DFT results

crystal & space group & case & method & remark & maximum zone-center phonon frequency (no LO-TO splitting) [cm^-1] & lab value \\
\hline
tetragonal BaClO₂Y & P4mm & - & DFT (PBEsol) & without LO-TO splitting & 439 & - \\
Mn$_{3}$Pb & Pm-3m, #221 & - & DFT (PBEsol) & not the ground state; without LO-TO splitting & 247 & - \\
AlB2 & P6/mmm & +2.4% uniaxial strain along [11-20] & DFT (PBEsol) & doubtful; without LO-TO splitting & 971 & unstrained AlB2 (hexagonal AlB2-type, P6/mmm): highest zone-centre phonon 980 cm⁻¹ (Raman scattering) \\
HgIn$_{4}$Sb$_{4}$S & R3m, #160 & - & PET-OMat-S (machine-learned potential) & without LO-TO splitting & 275 & - \\
Al$_{3}$InSe$_{4}$ & Pm-3m, #221 & -0.8% axial strain in the [110] direction & PET-MAD-S 1.6 (machine-learned potential) & without LO-TO splitting & 194 & - \\
Mg2Zn3S3Te2 & R3m & +1% uniaxial strain along [1-100] & DFT (PBEsol) & without LO-TO splitting & 356 & - \\
VMo$_{3}$Cu$_{4}$Al$_{4}$ & I4mm, #107 & - & DFT (PBEsol) & without LO-TO splitting & 320 & - \\
cadmium metaborate (CdB$_{2}$O$_{4}$) & Cccm, #66 & +1.6% axial strain in the [100] direction & r2SCAN meta-GGA & without LO-TO splitting & 1201 & - \\
manganese aluminum germanide (MnAlGe) & I4mm, #107 & - & BEEF-vdW & without LO-TO splitting & 390 & - \\
HfGe2 & Fddd & on the lattice of TiGe2 & HSE06 hybrid DFT & without LO-TO splitting & 302 & - \\
Cu$_{2}$Al$_{3}$ & P-3m1, #164 & - & r2SCAN meta-GGA & without LO-TO splitting & 361 & - \\
SnHfO$_{4}$ & Pmn2$_{1}$, #31 & - & DFT (PBEsol) & without LO-TO splitting & 769 & - \\
InAl$_{4}$As$_{4}$Bi & R3m, #160 & - & DFT (PBEsol) & without LO-TO splitting & 359 & - \\
chalcopyrite magnesium silicon phosphide & - & +1% axial strain in the [100] direction & r2SCAN meta-GGA & without LO-TO splitting & 482 & - \\
MgCd$_{3}$Hg$_{2}$S$_{6}$ & P3m1, #156 & uniaxially strained by +1.6% along [11-20], zero transverse strain & HSE06 hybrid DFT & without LO-TO splitting & 359 & - \\
lithium niobate (LiNbO$_{3}$) & P-1, #2 & - & r2SCAN meta-GGA & without LO-TO splitting & 786 & LiNbO3 (R-3): highest zone-centre phonon 738 cm⁻¹ (powder, Raman scattering) \\